Calculated properties

Crystal	Symmetry	System	Method	Remark	Result	experiment
Sc4CoAg3	P4/mmm, no. 123	under uniaxial strain of +1.2% in the [001] direction	EV93	-	net magnetic moment μ 0.06 μ_B/atom	-
SnTe2	R-3m, no. 166	-	DFT-r2SCAN	-	near-Fermi-level density of states (DOS, window half-width ≈ 0.2 eV) 0.528 states/eV per atom; mean Fermi speed 5.001 10⁵ m/s	-
SrSn2NiF8	P2/m, no. 10	-	HISS	-	net magnetic moment μ 0.17 μ_B/atom	-
Sn2SeTe	-	sheet	DFT-PBEsol	-	directionally averaged hole effective mass (harmonic mean) 0.083 m_0	-
YSc2AlN4	Pmmm	-	PET-OMat-S (machine-learned potential)	-	heat of formation -1.62 eV per atom	-
TiPt4Al3	P4/mmm	-	MS2	-	calculated band-gap energy 0.00 eV	-
Sc3CuO	Cmcm, no. 63	at a pressure of 3 GPa	DFT-r2SCAN	-	near-Fermi-level density of states (DOS, window half-width ≈ 0.2 eV) 0.820 states/eV per atom	-
NiAg3	P4/nmm, no. 129	-	PET-OMat-S (machine-learned potential)	-	C44 43.38 GPa; polycrystalline Poisson's ratio ν (Hill average) 0.360; vL (polycrystal) 3.773 km/s; polycrystalline transverse sound velocity 1.765 km/s; Debye temperature (elastic) 234.9 K	-
BaIrO2	Cmcm	+1% biaxial strain in the (010) plane	DFT-r2SCAN	-	near-Fermi-level density of states (DOS, window half-width ≈ 0.2 eV) 0.416 states/eV per atom; strain energy 1.849 meV atom⁻¹; mean in-plane normal stress in the tension-positive convention 1.659 GPa	-
Fe2Ni9Pb	P4/mmm	-	DFT-r2SCAN	-	density 10.00 g/cm^3; average nearest-neighbor distance 2.477 angstrom; a-axis lattice constant 3.610 angstrom; unit-cell parameter c 10.79 angstrom; average Pb-site bond length (12 nearest neighbors) 2.658 angstrom	-
YPdGa	P-62m	-1.6% biaxial strain in the (0001) plane	r2SCAN-L	-	volume per atom 19.4 Å³/atom	-
KCrTeO6	P312	at 5 GPa	mTASK	-	net magnetic moment μ 0.11 μ_B/atom	-
AlB2N3	Cm, no. 8	at a pressure of 3 GPa	r2SCAN+rVV10	-	calculated band-gap energy 2.69 eV	-
GeSiC2	R3m	-	DFT (LDA)	-	heat of formation 0.30 eV per atom	-
AlS	P-3m1, no. 164	-	HSE06+D3	-	incompressibility 28 GPa	-
CaMgO4	R-3, no. 148	ordering with P-1 symmetry, 50% of pairs unlike	TM	doubtful: it includes the strain energy of another functional's geometry	heat of formation -1.89 eV per atom	-
BaSrZn6In	P3m1, no. 156	-	r2SCAN+SOC	-	near-Fermi-level density of states (DOS, window half-width ≈ 0.4 eV) 0.441 states/eV per atom	-
AlGaO3	C2/c, no. 15	-	DFT-PBEsol	-	calculated band-gap energy 2.95 eV	AlGaO3 (alloy, R-3c): band gap 6.45 eV (film, XPS energy-loss onset)
RbIn3I4	Cmmm, no. 65	-	DFT-HSE06	-	Debye temperature (elastic) 105.2 K	-
MgHgZn4Te6	P3m1	-	evGW@r2SCAN	-	calculated direct band gap 1.711 eV	-
LaW2SiGeC	P4mm, no. 99	lattice fixed to that of LaCr2SiGeC	DFT-PBEsol	-	C33 386.9 GPa; C44 122.1 GPa; polycrystalline Poisson's ratio ν (Hill average) 0.290; vL (polycrystal) 6.466 km/s; polycrystalline transverse sound velocity 3.519 km/s; Debye temperature (elastic) 479.9 K	-
PuGe	Pnma	+1.5% biaxial strain in the (100) plane	DFT-PBEsol	-	maximum first-shell bond length around plutonium 3.432 angstrom; strain perpendicular to the (100) plane -1.510 %	-
B3AlSb4	Amm2, no. 38	-	B3LYP	doubtful	calculated band-gap energy 1.29 eV	-
Sr2Au4AgSn3	P-4m2, no. 115	(001) biaxial strain, ε = -1%	DFT-PBEsol	-	near-Fermi-level density of states (DOS, window half-width ≈ 0.2 eV) 0.372 states/eV per atom; strain energy 1.044 meV atom⁻¹; mean in-plane normal stress in the tension-positive convention -0.626 GPa	-